Simulation summary

C$_{4}$H$_{6}$N$_{2}$Te$_{2}$Ge (Pmmn), under 2 GPa; DFT (LDA); theoretical smallest direct gap 2.114 eV
SiO$_{2}$ (I4$_{1}$/amd), -0.5% uniaxial strain parallel to [100]; SCAN+rVV10; theoretical smallest direct gap 6.403 eV [measured: unstrained SiO2 (P42/mnm): optical gap 8.75 eV (single crystal, 290 K, optical absorption threshold)]
FrKNaAs (P$\bar{3}$m1); DFT-r2SCAN; theoretical smallest direct gap 0.267 eV
Cd$_{2}$Hg$_{2}$S$_{3}$Se (Pm), (010)-plane biaxial strain: -0.75%; TASK; theoretical smallest direct gap 1.176 eV
Tl$_{2}$NaSbO$_{4}$ (I$\bar{4}$); GAM; theoretical smallest direct gap 2.310 eV
HfS$_{3}$ (Cmcm), (010)-plane biaxial strain: +2%; N12-SX; theoretical smallest direct gap 1.968 eV [measured: HfS3 (monoclinic ZrSe3-type, P21/m): smallest direct gap 2.3 eV (nanostructure, UV-vis-NIR absorption)]
Ga$_{2}$Al$_{5}$Sb$_{7}$ (R3m); r2SCAN+rVV10; theoretical smallest direct gap 0.904 eV
K2NiF4-type Ba$_{2}$ZrO$_{4}$; DFT-PBEsol; theoretical smallest direct gap 3.167 eV